Computed values

In the lab, SrZn2Sb2 (P-3m1) shows a volume of 27.06 Å³/atom (diffraction). When SrZn2Sb2 in P-3m1 is calculated with r2SCAN, the volume is 27.3 A^3/atom.
We ran SevenNet-l3i5+D3(BJ) (machine-learned potential) on ordered Mg0.25Zn0.75Se in Cm and found that its formation enthalpy is -0.79 eV per atom.
We ran LDA (VWN) on MoPtTe4 in P2/m and found that its calculated bandgap energy is 0.00 eV.
We ran PBEsol on Li2NF in P-6m2 (5 GPa) and found that its a-axis length is 2.951 Å, its unit-cell parameter c is 8.701 Å, its crystallographic density Dx is 2.373 g/cm3, its average nearest-neighbor distance is 1.824 Å, its smallest first-neighbour distance of fluorine is 2.028 Å and its longest F bond length in the first coordination shell is 2.098 Å.
We ran PBEsol on RuScAl2O6 in R3 and found that its crystallographic density Dx is 5.046 g/cm3, its average nearest-neighbor distance is 1.903 Å, its a-axis length is 5.023 Å, its unit-cell parameter c is 13.37 Å and its average Ru-site bond length (6 nearest neighbors) is 2.050 Å.
When ordered InP0.5As0.5 in P3m1 is calculated with PET-OMat-S (machine-learned potential), the Hill-averaged shear modulus GH is 27.57 GPa, the VRH Young's modulus is 70.25 GPa, the second-order elastic constant C11 is 90.63 GPa, the second-order elastic constant C12 is 37.58 GPa, the second-order elastic constant C13 is 25.50 GPa and the second-order elastic constant C33 is 107.5 GPa.
We ran PBEsol on Mg2ZnO3 in C2/m (-1% isotropic strain within the (001) plane) and found that its longest Zn bond length in the first coordination shell is 2.152 Å and its strain perpendicular to the (001) plane is 0.745 %.
We ran r2SCAN on V3Co2NiSi3 in P3m1 (remark: doubtful: it includes the strain energy of another functional's geometry) and found that its formation enthalpy is -0.28 eV per atom.
When LaSc2N3 in P-3m1 is calculated with r2SCAN, the bulk modulus B is 170 GPa.
We ran PBEsol on LaCo2P2 in I4/mmm (on the lattice of LaCo2B2) and found that its average nearest-neighbor distance is 2.285 Å and its average P-site bond length (4 nearest neighbors) is 2.143 Å.
We ran optB88-vdW on Re in Fm-3m and found that its electronic density of states near the Fermi level (within about 0.2 eV) is 0.891 states/eV per atom, its average Fermi velocity is 7.310 10⁵ m/s, its Drude ħω_p (rms average over x, y and z) is 9.652 eV and its directionally averaged resistivity–mean free path product is 4.357 10⁻¹⁶ Ω m².
When a freestanding sheet of SnPbSSe is calculated with LDA, the directional harmonic mean hole mass ⟨1/mh*⟩⁻¹ is 0.169 m0.